formula & symmetry & functional & phonon-corrected volume V at 300 K from the r2SCAN meta-GGA [Å³ per atom] & lab value \\
\hline
CuAu-ordered CuInS$_{2}$ & - & r2SCAN, at 300 K with vibrations & 21.43 & CuInS2 (I-42d): volume = 21.20 Å³/atom (diffraction) \\
Fe5 Ga1 Ge2 & I4/mmm, no. 139 & r2SCAN, at 300 K with vibrations & 13.03 & - \\
Ga1 P1 & - & r2SCAN, at 300 K with vibrations & 20.40 & volume = 20.24 Å³/atom (diffraction) \\
Ca3 N3 V1 & Cmcm, no. 63 & r2SCAN, at 300 K with vibrations & 16.04 & volume = 16.04 Å³/atom (diffraction) \\
Ba1 Ga2 Se6 Si1 & P1, no. 1 & r2SCAN, at 300 K with vibrations & 27.30 & - \\
V8Ni & I4/mmm & r2SCAN, at 300 K with vibrations & 12.99 & - \\
Ca4 O9 Ta2 & P$\bar{3}$c1, no. 165 & r2SCAN, at 300 K with vibrations & 13.60 & - \\
Bi1 Ir2 Sm5 & I4/mcm, no. 140 & r2SCAN, at 300 K with vibrations & 27.56 & - \\
WC-type MoN & P-6m2 & r2SCAN, at 300 K with vibrations & 10.17 & MoN (P63mc): volume = 10.01 Å³/atom (diffraction) \\
Si6 Ti1 W2 & C222, no. 21 & r2SCAN, at 300 K with vibrations & 13.63 & - \\
Ag1 Y2 Zn16 & R3m, no. 160 & r2SCAN, at 300 K with vibrations & 15.90 & - \\
Cd1 S1 & P6$_{3}$mc, no. 186 & r2SCAN, at 300 K with vibrations & 25.52 & Cd1 S1 (F-43m): volume = 24.81 Å³/atom (diffraction) \\
Nd3Te4 & I-43d & r2SCAN, at 300 K with vibrations & 31.83 & volume = 29.95 Å³/atom (diffraction) \\
Lu2 O4 Sr1 & Pnma, no. 62 & r2SCAN, at 300 K with vibrations & 14.07 & - \\
Nb3Te4S2 & C2/m & r2SCAN+rVV10, at 300 K with vibrations & 25.19 & - \\
Mn1 U1 & I2$_{1}$3, no. 199 & r2SCAN, at 300 K with vibrations & 17.78 & - \\